[revTPSS] ReO3-type tungstia: V/N = 14.0 Å^3/atom; vs experiment: WO3 (P21/c): volume 13.24 Å³/atom (diffraction)
[GGA-PBE] pyrolusite (manganese(IV) oxide) (remark: not the ground state): V/N = 9.5 Å^3/atom; vs experiment: volume 9.24 Å³/atom (diffraction)